DFT results

Q: What does HSE06 give for NiAs-type PdTe (-2.25% uniaxial strain along [0001], other dimensions held)?
A: The computed band gap is 0.00 eV.
Measurements on unstrained PdTe (P63/mmc) find a band gap of 0 eV (a metal, no gap).

Q: What does TASK give for Ga4AlPAs4 (space group #160)?
A: The computed band gap is 1.78 eV.